FeWB4 in Immm | GGA-PBEsol | mean density of states in a window of roughly ±0.2 eV centred on EF 0.545 states/eV per atom | spin polarization near the Fermi level -11.39 % | Hill shear modulus 129.0 GPa | E_VRH 337.1 GPa | maximum local spin moment 2.112 μB | isotropic Poisson ratio (VRH) 0.307
1T-NbSe2, uniaxial strain ∥ [1-100]: -0.75% | rVV10 | volume 22.6 Å3/atom [experiment: unstrained NbSe2 (P-6m2): volume 21.56 Å³/atom (diffraction)]
Ti2IrB2 in P4/mbm | GGA-PBEsol | mean density of states in a window of roughly ±0.2 eV centred on EF 0.439 states/eV per atom | Hill shear modulus 194.3 GPa | E_VRH 468.0 GPa | stiffness matrix element C11 579.8 GPa | stiffness matrix element C12 102.5 GPa | stiffness matrix element C13 156.5 GPa
Ba2SrSO6 in Fm-3m | r²SCAN (remark: doubtful: it includes the strain energy of another functional's geometry) | formation energy -2.41 eV/atom
Cs2Ga2Bi2O in C2/m | GGA-PBEsol | bulk modulus B 22 GPa
Li2SiS3 in Cmc21, under 4 GPa | GGA-PBEsol | volume 17.7 Å3/atom
CdZrIrNi in F-43m | optB86b-vdW | formation energy -0.39 eV/atom
MgPb3Sn2Te6 in C2/m, under 2 GPa | HSE | longest Mg bond length in the first coordination shell 3.026 Å | relative volume change -4.118 %
PtNO2F6 in Cmmm, at 2 GPa | HSE06+D3(BJ) | magnetic moment 0.10 μB/atom
Ag2TlGaO4 in P-3m1 | MACE-MPA-0 (machine-learned potential) | stiffness matrix element C44 14.13 GPa | isotropic Poisson ratio (VRH) 0.373
Al3Ni2 in Immm | HSE (remark: doubtful: it relaxed to a cell whose proportions differ from the given one's by over 8%) | mean density of states in a window of roughly ±0.2 eV centred on EF 0.304 states/eV per atom
Ti2PdNiZn2In2 in P-4m2 | MS-PBEl | mean density of states in a window of roughly ±0.2 eV centred on EF 0.466 states/eV per atom
BaCrF6 in R-3m, under 8 GPa | r²SCAN (remark: doubtful: the run may have ended in a false, metastable or unconverged electronic or spin state) | wavenumber of the lowest-lying optical phonon at the Brillouin zone centre (negative if imaginary) -669.9 cm-1
HfSi2C3 in P3m1 | PET-OMAD-S (machine-learned potential) (remark: without LO-TO splitting) | maximum zone-center phonon frequency (no LO-TO splitting) 893 cm-1
CuTlTe2 in I-42d | r²SCAN | mean density of states in a window of roughly ±0.2 eV centred on EF 0.080 states/eV per atom
K2NaIBr2 in Immm | DD-PBE0 | computed band gap 6.29 eV
ZnS in P3m1, biaxially strained by +2% in the (11-20) plane | r²SCAN | wavenumber of the lowest-lying optical phonon at the Brillouin zone centre (negative if imaginary) 27.56 cm-1 | mean high-frequency relative permittivity 5.431 | n∞ (orientational average) 2.330 [experiment: unstrained ZnS (cubic, F-43m): electronic permittivity 5.13; unstrained ZnS (zincblende, F-43m): refractive index 2.36 (single crystal, n0)]
Na3RbAg2Bi2 in Pm | GGA-PBEsol (remark: doubtful: the gap is so narrow that the bands may be inverted) | harmonic mean of the directional hole effective masses 0.454 m_0
Sr2Nb2S7 in Cmc21 | MACE-MPA-0 (machine-learned potential) (remark: doubtful: it relaxed to a cell whose proportions differ from the given one's by over 8%) | bulk modulus B 42 GPa
PdRhIn2 in Fm-3m, at the lattice parameters of PdNiIn2 | HISS+SOC | computed band gap 0.00 eV
SrCaPCl in P3m1 | DFT-LDA | electron effective mass 0.68 m_0
SnGeSi2O8 in C2/m | GGA-PBEsol | volume 9.2 Å3/atom
Ag2NiSn in P4/mmm, at the lattice parameters of Cu2NiSn | WC | magnetic moment 0.00 μB/atom
beta-WB | HISS | mean density of states in a window of roughly ±0.2 eV centred on EF 0.301 states/eV per atom | Fermi velocity averaged over the Fermi surface 8.065 10⁵ m/s